Simulation summary

Compound & Symmetry & Case & Method & Remark & Result & experiment \\
\hline
TiNbGe$_{2}$ & Cmmm & (010) slab, 4.7 Å film & GGA-PBEsol & - & N(E) within ~0.2 eV of E$_{F}$ 0.700 states/eV per atom & - \\
PbSi$_{2}$GeSn$_{2}$ & P3m1 & - & PET-OMat-S (machine-learned potential) & - & arithmetic mean of the Voigt and Reuss shear moduli 27.83 GPa; Young's modulus E in the Hill approximation 69.44 GPa; elastic modulus C$_{11}$ 87.43 GPa; elastic modulus C$_{12}$ 27.46 GPa; elastic modulus C$_{13}$ 22.45 GPa; elastic modulus C$_{33}$ 92.84 GPa & - \\
WMo2 & Cmcm & (001) surface, 4.4 Å film & PET-OMAD-S (machine-learned potential) & - & specific surface energy 3.0 J/m^2 & - \\
ordered AlP$_{0.5}$As$_{0.5}$ & P3m1 & - & GGA-PBE & - & unit-cell parameter a 3.963 Å; c-axis lattice parameter 6.513 Å & - \\
TiOBr & Pmmn & - & SevenNet-l3i5 (machine-learned potential) & doubtful: it includes the strain energy of another functional's geometry & formation energy per atom -2.2 eV/atom & - \\
ordered InP$_{0.5}$Sb$_{0.5}$ & R$\bar{3}$m & (11$\bar{2}$0) slab, 4.0 Å film & PBE+D4 & - & workfunction 4.7 eV & - \\
Si$_{7}$C & P$\bar{4}$3m & substitutional P on the Si site (P$_{\mathrm{Si}}$) (next to 1 C), 1 in 28 & rSCAN & - & N(E) within ~0.4 eV of E$_{F}$ 0.109 states/eV per atom & - \\
MgZn3O4 & Cm & (010) surface, 6.5 Å film & GGA-PBEsol & - & average nearest-neighbor distance 1.900 Å; vertical distance between the film's topmost and bottommost nuclei 4.997 Å; shortest interatomic contact 1.857 Å & - \\
ilmenite-type MnNiO$_{3}$ & - & (0001) slab, 9.1 Å film & GGA-PBEsol & not the ground state; doubtful & workfunction 5.1 eV & - \\
hexagonal diamond Sn & P63/mmc & (10-10) surface, 8.0 Å film, hydrogen-capped & GGA-PBEsol & - & slab thickness between the outermost non-H nuclei 5.209 Å; shortest distance between non-H atoms 2.808 Å & - \\
VW$_{3}$Ge$_{2}$Si$_{6}$ & C2/m & substitutional As on the Si site (As$_{\mathrm{Si}}$) (next to 1 Ge, 4 Si, 3 V and 2 W), 1 in 18 & GGA-PBE & doubtful: it includes the strain energy of another functional's geometry & ΔE$_{sub}$ 0.5 eV & - \\
HfZrTiN$_{3}$ & P3m1 & substitutional Mo on the Ti site (Mo$_{\mathrm{Ti}}$), under +3% of biaxial strain in the (0001) plane, 1 in 4 & SevenNet-l3i5 (machine-learned potential) & - & ΔE$_{sub}$ 3.2 eV & - \\
tetragonal SrC$_{2}$ & - & (110) slab, 14.6 Å film & r²SCAN & - & conduction band minimum below the vacuum level 2.8 eV & - \\
TaVO$_{5}$ & Pnma & neutral vanadium vacancy (Vac$_{\mathrm{V}}$), 28-atom cell & HSE & doubtful: the cell, or its vacuum, may be too small for this result & computed widest band gap in the vicinity of the Fermi level 2.646 eV; computed E$_{LUMO}$ − E$_{HOMO}$ 2.646 eV; maximum local spin moment 0.829 μB & - \\
InAlO$_{3}$ & P6$_{3}$/mmc & neutral interstitial Al (Al$_{\mathrm{i}}$), 30-atom cell, from the pure elements & MACE-MPA-0 (machine-learned potential) & - & formation energy 3.1 eV & - \\
GaAl2 & I4/mmm & (001) surface, 11.7 Å film & SCAN & - & computed band-gap energy 0.0 eV & - \\
chalcopyrite LiGaTe2 & I-42d & - & GGA-PBE & - & V/N 31 Å³ per atom & - \\
CdHgBe2S4 & P3m1 & (11-20) surface, 3.7 Å film & PET-OMat-S+D3(BJ) (machine-learned potential) & - & specific surface energy 0.3 J/m^2 & - \\
Ge$_{9}$Si$_{5}$ & Cm & neutral antisite Si on the Ge sublattice (Si$_{\mathrm{Ge}}$) (site 7 of 9), 42-atom cell, Ge-rich & RPBE & doubtful: it includes the strain energy of another functional's geometry & formation energy -0.3 eV & - \\
D019 Mg$_{3}$Sn & - & (0001) slab, 7.8 Å film & GGA-PBE & - & computed band-gap energy 0.0 eV & - \\
NaLiCu$_{2}$O$_{4}$ & P$\bar{1}$ & neutral Cu vacancy (V$_{\mathrm{Cu}}$) (site 1 of 2), 24-atom cell & GGA-PBE & - & mean outward NN displacement Δr around the defect 0.087 Å; greatest distance moved by any host atom 1.096 Å & - \\
Ni$_{3}$Sn$_{2}$Sb$_{2}$ & C2/m & (110) slab, 11.4 Å film & PW91 & - & N(E) within ~0.2 eV of E$_{F}$ 0.543 states/eV per atom & - \\
Sb$_{2}$S$_{3}$ & R$\bar{3}$m & ultrathin sheet, 2 layers & PBE+D3(BJ) & - & computed band-gap energy 0.5 eV & bulk Sb2S3 (orthorhombic stibnite, Pnma): band gap 1.7 eV (single crystal, optical absorption) \\
theta-Al$_{2}$O$_{3}$ & - & (100) slab, 11.6 Å film & rigid-ion Morse (force field) & - & specific surface energy 1.7 J/m^2 & Al2O3 (phase not stated): mean surface energy 0.905 J/m² (polycrystal) \\